Calculated properties

In experiments on unstrained LaAlO3 (R-3c), the band gap is 5.6 eV (single crystal, optical measurement). rhombohedral LaAlO<sub>3</sub> (R-3c, no. 167) (+2% biaxial strain in the (0001) plane, other dimensions held) was studied in r²SCAN0, where its calculated E<sub>g</sub>^dir equals 6.759 eV. Within PBEsol, a freestanding sheet of Bi<sub>3</sub>SbSe<sub>2</sub>Te<sub>4</sub> (-0.75% biaxial strain in its plane) (remark: doubtful) is found to have an ionization potential of 5.6 eV. CsLuS2O8 (C2/m) (+1.5% biaxial strain in the (100) plane) was studied in PBE (remark: doubtful), where its hole effective mass (harmonic mean over directions) equals 3.760 m0. SnSiO<sub>4</sub> (P2<sub>1</sub>, no. 4) (+1.6% biaxial strain in the (100) plane) was studied in MACE-MPA-0 (machine-learned potential), where its E<sub>strained</sub> − E<sub>unstrained</sub> equals 1.377 meV atom⁻¹ and its mean biaxial stress (tension positive) equals 0.762 GPa. Within rigid-ion Morse (force field), SiO<sub>2</sub> (P6<sub>2</sub>22, no. 180) is found to have a structural energy difference relative to the P3121 form of 11.91 meV atom⁻¹. Within GW (G₀W₀@PBE), CsKTe (F-43m) is found to have a calculated band gap of 3.4 eV. Within PBE, Na<sub>3</sub>Cl<sub>2</sub>I (P-3m1, no. 164) (+1.6% biaxial strain in the (0001) plane) is found to have an E<sub>strained</sub> − E<sub>unstrained</sub> of 1.171 meV atom⁻¹ and a mean biaxial stress (tension positive) of 0.570 GPa. Within WC, niobium zirconium tantalum oxide (NbZrTaO<sub>6</sub>) (P3m1, no. 156) (remark: doubtful: it includes the strain energy of another functional's geometry) is found to have a ΔH<sub>f</sub> of -3.0 eV per atom. Within PET-OMAD-S (machine-learned potential), cadmium lithium germanide (Cd<sub>2</sub>LiGe) (F-43m, no. 216) is found to have a lowest optical phonon frequency at Γ (imaginary shown as negative) of 78.15 1/cm. Hf<sub>3</sub>Ti<sub>3</sub>PtAl<sub>2</sub> intermetallic (Amm2, no. 38) was studied in MACE-MPA-0 (machine-learned potential), where its incompressibility equals 132 GPa. Within HSE06@PBE, a sheet of Ga4N3Cl3 is found to have a calculated band gap of 3.7 eV. Within LDA, CsAgF2 (R-3m) is found to have a m<sub>e</sub>* of 0.45 m0. Within CHGNet 0.3.0 (machine-learned potential), Mg2SSe (P-4m2) (+0.5% uniaxial strain along [110]) is found to have a cell volume per atom of 25 A^3/atom. hafnium tin oxide (HfSnO<sub>4</sub>) (Cmmm, no. 65) (+3% biaxial strain in the (001) plane, other dimensions held) was studied in r²SCAN, where its calculated band gap equals 2.6 eV. Within WC, hafnium zirconium oxide (HfZrO<sub>4</sub>) (P-4m2, no. 115) (+2% uniaxial strain along [001]) is found to have a calculated band gap of 4.3 eV. Experimentally, BaSrTi2O6 (alloy, Pm-3m) has a smallest direct gap of 3.96 eV (film, optical transmittance). barium strontium titanium oxide (BaSrTi<sub>2</sub>O<sub>6</sub>) (P4/mmm, no. 123) was studied in SCAN, where its calculated E<sub>g</sub>^dir equals 2.431 eV.